DFT results

DFT-r2SCAN predicts that Pb₃ZnSnGe₄O₁₄ (space group C2) has a calculated minimum vertical gap between the valence and conduction bands of 3.34 eV. DFT-HSE06 gives TlNbOCl₄ (space group C2) a calculated minimum vertical gap between the valence and conduction bands of 2.97 eV. r2SCAN+rVV10 predicts that KSiN₂H (space group Pca2₁) has a calculated minimum vertical gap between the valence and conduction bands of 3.66 eV. DFT-HSE06 predicts that SrZn₂P₂ (space group P3̄m1) has a calculated minimum vertical gap between the valence and conduction bands of 1.79 eV. In experiments on it, the smallest direct gap is 1.89 eV (powder, diffuse reflectance). DFT-r2SCAN gives PtIn₆Ge₂O₉ (space group Fm3̄m) a calculated minimum vertical gap between the valence and conduction bands of 2.15 eV. r2SCAN+rVV10 gives BiIO₆ (space group R3̄) a calculated minimum vertical gap between the valence and conduction bands of 1.11 eV. DFT-HSE06 gives Be₄AsTe₂I (space group I4̄) a calculated minimum vertical gap between the valence and conduction bands of 2.72 eV. DFT-HSE06 predicts that HgTh(AsO₄)₂ (space group I4̄) has a calculated minimum vertical gap between the valence and conduction bands of 4.07 eV. DFT-HSE06 predicts that Na₂PdP₂ (space group Cmcm) has a calculated minimum vertical gap between the valence and conduction bands of 1.07 eV. DFT-HSE06 gives ScAlF₆ (space group R3̄) a calculated minimum vertical gap between the valence and conduction bands of 9.53 eV. HSE06+D3 predicts that CdIn₂S₄ (space group I4̄) has a calculated minimum vertical gap between the valence and conduction bands of 2.60 eV, a density of 4.51 g cm⁻³ and an energy above the convex hull of competing phases of 62 meV per atom. In experiments on CdIn2S4 (phase not stated), the smallest direct gap is 2.65 eV (77 K, photovoltaic effect). In experiments on CdIn2S4 (spinel, Fd-3m), the density is 4.934 g/cm³ (calculated from X-ray cell). DFT-HSE06 predicts that Ca3V2O8 (space group C2/m) has a calculated minimum vertical gap between the valence and conduction bands of 5.25 eV. Experimentally, Ca3V2O8 (R3c) has an optical gap of 3.5 eV (fundamental absorption boundary, optical absorption). DFT-HSE06 predicts that schafarzikite-type ZnSb₂O₄ has a calculated minimum vertical gap between the valence and conduction bands of 3.68 eV. DFT-r2SCAN gives double perovskite Ba₂YTaO₆ (space group Fm3̄m) a calculated minimum vertical gap between the valence and conduction bands of 4.00 eV. When it is measured, the band gap is 4.6 eV (powder, diffuse reflectance). DFT-HSE06 predicts that KCaBr₃ (space group Cmcm) has a calculated minimum vertical gap between the valence and conduction bands of 5.71 eV. DFT-HSE06 gives Cu₃SBr (space group Fmm2) a calculated minimum vertical gap between the valence and conduction bands of 1.72 eV. DFT-HSE06 gives DyLuS3 (space group Pnma) (remark: 4f levels left out) a calculated minimum vertical gap between the valence and conduction bands of 1.42 eV. DFT-HSE06 predicts that BaUO₄ (space group R3̄m) has a calculated minimum vertical gap between the valence and conduction bands of 3.71 eV. DFT-HSE06 predicts that spinel Y₂ZnS₄ has a calculated minimum vertical gap between the valence and conduction bands of 1.64 eV. DFT-HSE06 predicts that Ba₃ZnON₂ (space group P4/mmm) has a calculated minimum vertical gap between the valence and conduction bands of 1.25 eV. DFT-HSE06 predicts that CsBaAs (space group F4̄3m) has a calculated minimum vertical gap between the valence and conduction bands of 1.63 eV. HSE06+D3 gives ZnInIO₆ (space group P321) a calculated minimum vertical gap between the valence and conduction bands of 3.21 eV, a density of 6.49 g cm⁻³ and an energy above the convex hull of competing phases of -76 meV per atom. DFT-HSE06 predicts that BaYAgTe₃ (space group Cmcm) has a calculated minimum vertical gap between the valence and conduction bands of 1.68 eV. HSE06+D3 gives Li2PdCl6 (space group R-3) a calculated minimum vertical gap between the valence and conduction bands of 2.99 eV, a density of 3.06 g cm⁻³ and an energy above the convex hull of competing phases of -23 meV per atom. DFT-r2SCAN predicts that CaZn₂As₂ (space group P3̄m1) has a calculated minimum vertical gap between the valence and conduction bands of 0.87 eV. DFT-HSE06 predicts that K₃Au₃As₂ (space group P3̄m1) has a calculated minimum vertical gap between the valence and conduction bands of 2.35 eV. DFT-HSE06 predicts that PbICl (space group P3̄m1) has a calculated minimum vertical gap between the valence and conduction bands of 3.32 eV. DFT-r2SCAN gives KNaLi4O3 (space group I4mm) a calculated minimum vertical gap between the valence and conduction bands of 3.47 eV. DFT-r2SCAN predicts that K₂CaSb₄O₁₂ (space group R3̄) has a calculated minimum vertical gap between the valence and conduction bands of 3.74 eV. DFT-HSE06 gives ScSbO4 (space group I41md) a calculated minimum vertical gap between the valence and conduction bands of 3.04 eV. HSE06+D3 gives Al₂SbAs (space group Pmc2₁) a calculated minimum vertical gap between the valence and conduction bands of 1.56 eV and a density of 4.16 g cm⁻³. HSE06+D3 predicts that SnS2Cl2 (space group P21/c) has a calculated minimum vertical gap between the valence and conduction bands of 3.09 eV, a density of 3.62 g cm⁻³ and an energy above the convex hull of competing phases of 68 meV per atom.